Q: What does r2SCAN meta-GGA give for Y₂ZrN₃ in P-3m1?
A: The average volume per atom is 13.6 Å3/atom.

Task: estimate the DFT (PBEsol) result for MgCdSi₂As₄ in I-4.
Answer: average volume per atom 23.6 Å3/atom

Task: estimate the HSE06+D3(BJ) result for HfSnPtSe₆ in R3 (pressurized to 1.5 GPa).
Answer: average volume per atom 22.4 Å3/atom

Task: estimate the HSE06 hybrid DFT result for anti-ThCr2Si2-type Gd₂BiO₂ ([001] axis strained uniaxially by +1%).
Answer: average volume per atom 21.1 Å3/atom

Task: estimate the HSE12s+SOC result for La₃FeBi in R3m.
Answer: average volume per atom 29.3 Å3/atom

Q: What does HSE06 hybrid DFT give for MgFePt₂ in P4/mmm ((001) plane strained biaxially by -0.5%)?
A: The average volume per atom is 14.9 Å3/atom.

Q: What does PBE0 give for Cs₂PbF₆ in P-3m1 (pressurized to 6 GPa)?
A: The average volume per atom is 17.3 Å3/atom.

Task: estimate the r2SCAN meta-GGA result for GaAsO₄ in I4₁/amd.
Answer: average volume per atom 10.3 Å3/atom
Experimentally, GaAsO4 (P3121) has a volume of 13.63 Å³/atom (293 K, diffraction).